Calculated properties

r2SCAN+D4, with independent particles run on Sb4TeSe2 (space group R-3m, no. 166), gap: HSE06 finished: thickness needed to block 193 nm light to OD 3 = 68 nm, n_film(193 nm) = 0.98, optical constant k of the film at 193 nm = 1.66
r2SCAN+D4 run on HgHfS2 (space group R-3m) finished: formation energy from the elements = -1.3 eV/atom
AMSET without the carriers' screening of phonons (r2SCAN's bands fitted to HSE06's, with spin-orbit coupling) run on Mg2ZnS3 (space group Cc, no. 9) finished: fraction of electron scattering due to polar phonons in the pure crystal at 600 K = 94 %, best-to-worst-axis S²σ ratio at 600 K from AMSET, at the electron concentration that maximizes the best-axis S²σ = 1.0, (S²σ)_max along the best-performing axis (n-type, T = 600 K, AMSET) = 3.0 μW/(cm K²), electrical conductivity at an electron concentration of 10¹⁹ cm⁻³ and 600 K (AMSET) = 58 S/cm, AMSET-calculated mobility at 600 K for an electron concentration of 10¹⁹ cm⁻³ = 36 cm² V⁻¹ s⁻¹
HSEsol run on GaCrO3 (space group C2/m, no. 12) finished: total magnetic moment per atom = 0.0 μ_B/atom
Boltzmann equation in the hybrid HSE06 run on SrCuF4 (space group I4/mcm, no. 140) finished: off-diagonal fraction κOD/κL at 300 K from phonon Boltzmann transport at the HSE06 level = 9.58 %, mode-averaged phonon linewidth normalized by frequency at 300 K with the HSE06 hybrid functional = 3.7 %
hybrid DFT (HSE06) run on Nd2Mn3Sb4S12 (space group P-1, no. 2) (remark: 4f levels left out) finished: calculated min. direct gap = 2.03 eV
DFT (r2SCAN) run on Ta6W5Ir (space group C2/m) finished: ρph(300 K) along the best-conducting direction (r2SCAN) = 7.81 μΩ cm, r2SCAN electrical resistivity anisotropy ratio (max/min) = 1.25, ρph(77 K) from Ziman's formula with r2SCAN = 1.25 μΩ cm, temperature coefficient of resistivity (TCR) due to electron-phonon scattering at 300 K, calculated with r2SCAN = 0.363 % per K, Drude momentum relaxation time at T = 300 K calculated with r²SCAN = 23.6 fs, r2SCAN plasma frequency = 4.93 eV
r2SCAN+rVV10 run on Hg4BeSe5 (space group I-4, no. 82) finished: total magnetic moment per atom = 0.0 μ_B/atom
hybrid DFT (HSE06) run on MgCd2O3 (space group Cmc21) finished: calculated min. direct gap = 2.28 eV
DFT (r2SCAN) run on La4P3Se (space group Cmmm, no. 65) finished: density ρ = 5.39 g cm⁻³, energy above the convex hull of competing phases = 1 meV/atom, atomization energy per atom = 5.54 eV/atom, DOS at the Fermi level = 0.25 per eV per atom
isotropic Eliashberg theory in r2SCAN run on Pt2CdZn (space group P4/mmm) finished: isotropic Migdal–Eliashberg critical temperature = 0.0 K
AMSET without the carriers' screening of phonons (r2SCAN's bands fitted to HSE06's, with spin-orbit coupling) run on YAgTe2 (space group P-421m, no. 113) finished: fraction of electron scattering due to polar phonons in the pure crystal at 600 K = 98 %, best-to-worst-axis S²σ ratio at 600 K from AMSET, at the electron concentration that maximizes the best-axis S²σ = 2.9, (S²σ)_max along the best-performing axis (n-type, T = 600 K, AMSET) = 30.9 μW/(cm K²), electrical conductivity at an electron concentration of 10¹⁹ cm⁻³ and 600 K (AMSET) = 25 S/cm, AMSET-calculated mobility at 600 K for an electron concentration of 10¹⁹ cm⁻³ = 16 cm² V⁻¹ s⁻¹
DFT (r2SCAN) run on Ni2ZnSi2 (space group P-3m1, no. 164) finished: mean interband contribution to Im ε between 800 and 2500 nm = 13.8, volume-normalized absorption cross-section of a small spherical particle in water, averaged over λ = 700–1350 nm = 7.9 μm² per μm³, volume-normalized absorption cross-section of a small spherical particle in water, averaged over λ = 400–700 nm = 13.5 μm² per μm³
DFT (r2SCAN) run on ZnWN2 (space group P63/mmc, no. 194) finished: density ρ = 11.71 g cm⁻³, energy above the convex hull of competing phases = 35 meV/atom, atomization energy per atom = 5.17 eV/atom
Boltzmann equation in r2SCAN+rVV10, with Mg's mass set to 127.6 run on wurtzite MgTe, temperature: 300, mass of: Mg, mass: 127.6 finished: average lattice thermal conductivity at 300 K (BTE, r2SCAN) with the atomic mass of one element changed = 7.46 W/mK, largest eigenvalue of κ_lat (r2SCAN, phonon BTE, T = 300 K, one element's mass altered) = 7.68 W/mK, r2SCAN BTE phonon thermal conductivity κph in the direction of poorest heat conduction at 300 K, with one element assigned a different mass = 7.35 W/mK, lattice thermal conductivity anisotropy κ_max/κ_min at 300 K with one element's mass changed (BTE, r2SCAN) = 1.05, direction-averaged κL at 300 K without isotope scattering (r2SCAN phonon BTE, modified atomic mass for one element) = 7.74 W/mK, mean fractional linewidth ⟨Γ/ω⟩ at T = 300 K from the phonon BTE (r2SCAN, one element assigned a different mass) = 1.38 %
DFT (r2SCAN) run on Mn5O8(31-1) surface (space group C2/m, no. 12) finished: surface energy σ = 1.0 J/m^2
DFT (r2SCAN) run on ZnBeTe2 (space group I-42d) finished: formation energy from the elements = -0.5 eV/atom
DFT (r2SCAN) run on D022 VAl3 finished: formation energy from the elements = -0.3 eV/atom; vs expt.: formation enthalpy = -111 kJ/mol (at 298 K, by calorimetry)
hybrid DFT (HSE06) run on Ag2InGaS4 (space group I-4, no. 82) finished: calculated band-gap energy = 1.9 eV
the Boltzmann equation for a metal (r2SCAN, scaled by Ziman's formula, with PBEsol's spin-orbit correction) run on Y5Ag2Bi (space group I4/mcm, no. 140) finished: phonon-limited resistivity at 77 K from the Ziman formula (r2SCAN, including any spin-orbit correction) = 28.09 μΩ cm
AMSET (r2SCAN's bands fitted to HSE06's, with spin-orbit coupling) run on In4Se3 (space group Pnnm, no. 58), temperature: 600, bands: hse06, carriers: electrons, doping: 19 finished: fraction of electron scattering due to polar phonons in the pure crystal at 600 K = 97 %, polar optical phonon scattering rate of electrons in the pure crystal at 600 K = 82.1 per ps, AMSET-predicted Seebeck coefficient α at 600 K for 10¹⁹ cm⁻³ electron doping = -193 μV K⁻¹
DFT (r2SCAN) run on Sr4Al6O12Te (space group I-43m) finished: high-frequency dielectric constant ε∞ (r2SCAN) = 2.92
r2SCAN+rVV10 run on Sr2ZnMoO6 (space group I4/m) finished: total magnetic moment per atom = 0.0 μ_B/atom
hybrid DFT (HSE06) run on Lu2Hf2O7 (space group C2/m, no. 12), temperature: 300 finished: lattice thermal conductivity along the most conductive direction at 300 K from the Boltzmann transport equation with HSE06 = 5.84 W/mK, direction-averaged LTC in the isotopically pure limit at 300 K (phonon BTE at the HSE06 level) = 5.52 W/mK, fraction of the scattering of heat-carrying phonons arising from four-phonon (4ph) processes in an HSE06 Boltzmann transport calculation at 300 K = 11.6 %, mean free path above which phonons carry half of the heat at 300 K (Boltzmann transport, HSE06) = 39.8 nm, κph(300 K) along a from HSE06 Boltzmann transport calculations = 5.82 W/mK, lattice contribution to the thermal conductivity along b at 300 K (Boltzmann transport, HSE06 hybrid functional) = 5.38 W/mK
a model fitted to full electron-phonon transport (PBEsol, on bands fitted to HSE06's, with spin-orbit coupling) run on Cu2GaAlTe4 (space group I-4, no. 82) (remark: not converged) finished: optimized power factor S²σ for electron doping (directional mean, model calibrated on full matrix elements) = 22 μW/(cm K²)
DFT (r2SCAN) run on CdZn3O4 (space group P3m1), (11-20) surface finished: ionization energy = 5.9 eV
r2SCAN+rVV10 run on AgIn3As2Se2 (space group P-4m2, no. 115) finished: cell volume per atom = 28 A^3/atom
r2SCAN+rVV10 run on Mg3SeS2 (space group Cc) finished: formation energy from the elements = -1.6 eV/atom
DFT (r2SCAN) run on BaZn2Sn2 (space group P4/nmm, no. 129) finished: density ρ = 6.56 g cm⁻³, energy above the convex hull of competing phases = -21 meV/atom, atomization energy per atom = 2.77 eV/atom, DOS at the Fermi level = 0.25 per eV per atom; vs expt.: density = 6.63 g/cm³ (CaBe2Ge2 type, measured density)
DFT (r2SCAN) run on Bi2O2(SO3) (space group Pc, no. 7) finished: formation energy from the elements = -1.3 eV/atom
DFT (r2SCAN) run on B-type Lu2O3 finished: highest Γ-point phonon frequency without LO–TO splitting = 641 cm^-1, Raman shift of the strongest line from 120 to 400 cm⁻¹ = 294 cm^-1, Raman efficiency of the most intense line between 120 and 400 cm⁻¹ = 30.5 10⁻⁹ per cm and steradian, area of the dominant Raman band in the 120–400 cm⁻¹ window normalised to the whole-spectrum area = 12 %, total Raman dS/dΩ (non-LO modes, 120–400 cm⁻¹) = 64.9 10⁻⁹ per cm and steradian; vs expt.: Lu2O3 (Ia-3): highest zone-centre phonon = 612 cm⁻¹ (Raman)
r2SCAN+U+rVV10 run on ZnMnCl4 (space group R-3m, no. 166) finished: cell volume per atom = 22 A^3/atom